Calculated properties

Calculations on the (11-20) surface of WC-type ZrSe (space group P-6m2) (5.3 Å film) with MS-PBEl yield a vacuum work function of 3.52 eV.
Calculations on a (110) film of TiNiCuAl (about 8 Å thick, with Ir for the outermost Al) with PBEsol yield a vacuum work function of 4.87 eV.
With N12, we obtain for scheelite-type YVO4(101) surface (space group I4_1/a, No. 88) (4.6 Å film) a calculated band gap of 3.38 eV. Experiment gives bulk YVO4 (I41/amd) a band gap of 3.5 eV (host of activated phosphor).
With LDA, we obtain for tetragonal TlAlPo2(100) surface (space group I4/mcm, No. 140) (8.6 Å film) an ionization energy of 5.23 eV.
Calculations on the (11-20) surface of Pt2AuZn7 (space group P3m1) (6.4 Å film) with PBEsol yield a vacuum work function of 4.60 eV.
Calculations on orthorhombic KHS(100) surface (space group Cmcm, No. 63) (7.0 Å film) with WC yield an ionization energy of 4.43 eV.
With HSE06, we obtain for monoclinic Ge2Mg2SeS2Te (space group Cm, No. 8) a median energy of optical transitions of 3.984 eV and an energy relative to the composition-weighted average of Ge2Mg2S3Te and Ge2Mg2Se3Te in their Cm forms of 6.206 meV per atom.
With LDA, we obtain for monoclinic Sc3NO3(010) surface (space group P2_1/m, No. 11) (4.7 Å film) a calculated band gap of 2.00 eV.
Calculations on the (11-20) surface of CdGaSbTe (space group R3m) (8.8 Å film) with HSE06 yield a calculated band gap of 1.76 eV.
With HSE06, we obtain for MgLaCuGa2 (space group I-4m2) (remark: doubtful: it includes the strain energy of another functional's geometry) a ΔEf of -0.47 eV per atom.
Calculations on a neutral Al vacancy (site 1 of 2) in V12Al3Sn (space group Pmmm) (32-atom cell, from the pure elements) with r2SCAN+SOC (remark: doubtful: it includes the strain energy of another functional's geometry) yield a formation energy E_f of 3.68 eV.
Calculations on monoclinic Ti2V3Si4(010) surface (space group P2_1/c, No. 14) (6.4 Å film) with r2SCAN yield a vacuum work function of 3.84 eV.
Calculations on tetragonal Mg5Zr4(100) surface (space group I4/mmm, No. 139) (9.8 Å film) with r2SCAN yield a surface energy per unit area of 1.14 J m-2.
Calculations on trigonal HfZr2C3(10-10) surface (space group P-3m1, No. 164) (14.2 Å film) with TM yield a near-Fermi-level density of states (DOS, window half-width ≈ 0.2 eV) of 0.372 states/eV per atom.
Calculations on perovskite GdVO3 with PBEsol (remark: not the ground state) yield a mean atomic volume of 11.1 Å³/atom.
Calculations on Na3NbSe4 (space group I-43m) with PET-OMAD-S (machine-learned potential) (remark: without LO-TO splitting) yield an ω_max(Γ) of 296 1/cm.
Calculations on monoclinic Lu4Co2Sn5 (space group C2/m, No. 12) with PBEsol yield a calculated band gap of 0.00 eV.
Calculations on triclinic Mg2Au9 (space group P-1, No. 2) with HSE06 yield a near-Fermi-level density of states (DOS, window half-width ≈ 0.4 eV) of 0.230 states/eV per atom.
Calculations on tetragonal V5Cr4Zn(101) surface (space group P4/mmm, No. 123) (8.6 Å film) with r2SCAN+rVV10 yield a surface energy per unit area of 3.42 J m-2.
With PBE0-1/3, we obtain for PdF4 (space group Fdd2) a calculated maximum gap around the Fermi energy of 4.741 eV and a calculated energy separation between the highest filled and lowest empty states of 4.741 eV.
With HSE06, we obtain for the (110) surface of V4MoIr5 (space group P4/mmm) (7.7 Å film) (remark: doubtful: it includes the strain energy of another functional's geometry) a surface energy per unit area of 3.37 J m-2.
With mBEEF, we obtain for tetragonal BeAg2SnS4(100) surface (space group I-42m, No. 121) (10.5 Å film) (remark: doubtful: it includes the strain energy of another functional's geometry) a surface energy per unit area of 0.67 J m-2.
Calculations on Fe2Ir4Pt3 (space group C2/m) with HSE06 (remark: not the ground state) yield a near-Fermi-level density of states (DOS, window half-width ≈ 0.4 eV) of 0.610 states/eV per atom, a spin polarization around the Fermi energy of -5.42 % and a highest spin magnetic moment among all atomic sites of 3.650 μ_B.
Calculations on rhombohedral Sr3Ni3Ga4(11-20) surface (space group R3m, No. 160) (20.5 Å film) with HSE06 yield a vacuum work function of 2.92 eV.
Calculations on Li4AlGa3Se8 (space group I-4m2) with MS-B86bl (remark: doubtful: it includes the strain energy of another functional's geometry) yield a ΔEf of -0.93 eV per atom.
Calculations on rutile-type IrO2 with MACE-MPA-0 (machine-learned potential) yield a mean atomic volume of 11.1 Å³/atom. As measured, it has a volume of 10.68 Å³/atom (diffraction).
With PBEsol, we obtain for a (001)-oriented slab of SrCuSn2 (about 9 Å thick, with Ge for the outermost Sn) a near-Fermi-level density of states (DOS, window half-width ≈ 0.2 eV) of 0.505 states/eV per atom.
Calculations on the neutral As self-interstitial (As(i)) in cubic RuPdAs (space group F-43m, No. 216) (48-atom cell, from the pure elements) with PBEsol yield a formation energy E_f of 1.21 eV.
With optPBE-vdW, we obtain for triclinic Ti5Mo(001) surface (space group P-1, No. 2) (13.2 Å film) (remark: doubtful: it includes the strain energy of another functional's geometry) a surface energy per unit area of 1.86 J m-2.
With PBEsol, we obtain for trigonal Ta3W2Mo(11-20) surface (space group P3m1, No. 156) (9.1 Å film) a surface energy per unit area of 2.99 J m-2.
Calculations on a Rh-for-Zn substitution (Rh(Zn)) (site 2 of 3) in 6H-ZnS (space group P6_3mc, No. 186) (1 in 18) with DSH yield a calculated maximum gap around the Fermi energy of 2.679 eV, a calculated energy separation between the highest filled and lowest empty states of 2.679 eV, a total magnetic moment per cell of 3 μ_B and a highest spin magnetic moment among all atomic sites of 2.053 μ_B. Experiment gives undoped ZnS (6H, P63mc) a band gap of 3.84 eV.
With r2SCAN+SOC, we obtain for the neutral H interstitial (H(i)) in rhombohedral Y8PtSe3S4 (space group R-3m, No. 166) (32-atom cell) a near-Fermi-level density of states (DOS, window half-width ≈ 0.4 eV) of 0.401 states/eV per atom.